First-principles data

Calculations on the (010) surface of wolframite-type GaO₄Ta in P2/c, No. 13 (film thickness 16.7 Å) with DFT-LDA (remark: doubtful: it includes the strain energy of another functional's geometry) yield a surface formation energy of 1.64 J m-2.
Calculations on a (110)-oriented slab of AlAuTa₂ (approximately 8 Å thick, with Sn on the outermost Al sites) with HSE06 hybrid DFT yield a vacuum work function of 4.43 eV.
With r2SCAN meta-GGA, we obtain for the (101̄0) surface of AuBaO₂ in R3̄m, No. 166 (film thickness 10.9 Å) a DOS within ~0.2 eV of EF of 1.553 states/eV per atom.
With DFT (PBEsol), we obtain for a neutral vacant Te site (site 1 of 5) in Pb₅Sn₃Te₈ in Cmmm, No. 65 (32-atom supercell, elemental reference states) a formation enthalpy of 1.99 eV.
Calculations on beta-O₂Sb in C2/c, No. 15 with GAM yield a calculated band-gap energy of 2.04 eV. Experiment gives O2Sb (Pna21) a band gap of 3.26 eV (powder, UV-vis absorption at room temperature).
With r²SCAN+SOC, we obtain for Au₂CTi₂ in R3̄m, No. 166 a DOS within ~0.2 eV of EF of 0.419 states/eV per atom.
With r²SCAN+rVV10, we obtain for Cd replacing Zn (site 2 of 3) in AuSn₃Sr₂Zn₄ in C222, No. 21 (1 of 12 replaced) a DOS within ~0.4 eV of EF of 0.302 states/eV per atom.
Calculations on Se replacing O (site 3 of 4) in Bi₅Fe₂O₁₂ in P1̄, No. 2 (1 of 24 replaced) with HSE06 hybrid DFT (remark: not the ground state) yield a total spin moment per cell of 14 μ_B.
With BLYP, we obtain for the (100) surface of PdRh₂ in I4/mmm, No. 139 (film thickness 4.0 Å) a calculated band-gap energy of 0.00 eV.
With HSE06 hybrid DFT, we obtain for a neutral vacant Mg site in MgSnTi₂ in P4/mmm, No. 123 (32-atom supercell) a DOS within ~0.4 eV of EF of 0.652 states/eV per atom.
Calculations on In substituting for W in W2C in P-31m (1 in 18) with DFT (PBEsol) yield a DOS within ~0.4 eV of EF of 0.499 states/eV per atom.
With r²SCAN+rVV10, we obtain for Na replacing Sn in stannite CdCu₂S₄Sn in I4̄2m, No. 121 (1 of 4 replaced) (remark: doubtful: the moment doesn't fit the electron count, so bands are partly filled on this k-mesh) a total spin moment per cell of 1.548 μ_B and a largest atomic spin magnetic moment of 0.097 μ_B.
Calculations on Mg2TiO4 in P4122 with HSE06 hybrid DFT yield a calculated width of the largest electronic gap close to EF of 5.289 eV and a calculated E_gap (HOMO-LUMO) of 5.289 eV.
Calculations on the (110) surface of NiTaTi₂ in P4/mmm, No. 123 (film thickness 8.4 Å) with WC yield a vacuum work function of 4.21 eV.
With MS1, we obtain for an atomically thin sheet of Br₂NbSe₂ in C2/m, No. 12 (1-layer) a calculated lowest direct bandgap of 1.537 eV.
With DFT-LDA, we obtain for B₈FeMn in P2/m, No. 10 a DOS within ~0.4 eV of EF of 0.287 states/eV per atom, a spin polarisation of the electronic states near the Fermi level of -2.13 % and a largest atomic spin magnetic moment of 0.428 μ_B.
With HSE06+D3(BJ), we obtain for a neutral Te vacancy in Zr3Te2 in I4/mmm (25-atom cell, Zr-rich) (remark: doubtful: it includes the strain energy of another functional's geometry) a formation enthalpy of 2.21 eV.
Calculations on Sc₃Se in I4̄, No. 82 with optB88-vdW yield a DOS within ~0.4 eV of EF of 1.198 states/eV per atom.
With r²SCAN+rVV10, we obtain for the (100) surface of Ag₂CaGe₂ in I4/mmm, No. 139 (film thickness 8.6 Å) (remark: doubtful: it includes the strain energy of another functional's geometry) a surface formation energy of 1.17 J m-2.
Calculations on the (010) surface of Ge₄Ti₃Zr₂ in P2₁/c, No. 14 (film thickness 10.3 Å) with DFT (PBEsol) yield a DOS within ~0.2 eV of EF of 0.792 states/eV per atom.
With HSE06 hybrid DFT, we obtain for a neutral vacant Ir site in IrV₃ in Fm3̄m, No. 225 (32-atom supercell) a DOS within ~0.4 eV of EF of 0.501 states/eV per atom.
Calculations on the (101̄0) surface of Nb₂Ta₆Ti in P3̄m1, No. 164 (film thickness 8.0 Å) with HSE06 hybrid DFT (remark: doubtful: it includes the strain energy of another functional's geometry) yield a surface formation energy of 2.79 J m-2.
Calculations on In replacing Ge (site 3 of 3) in AgGe₄Pt₃Sr₂ in C222, No. 21 (1 of 12 replaced) with DFT (PBEsol) yield a ΔE_sub of 0.26 eV.
With DFT (PBEsol), we obtain for Sn2Si3Ge2C in Pm a formation energy per atom of 0.31 eV atom⁻¹.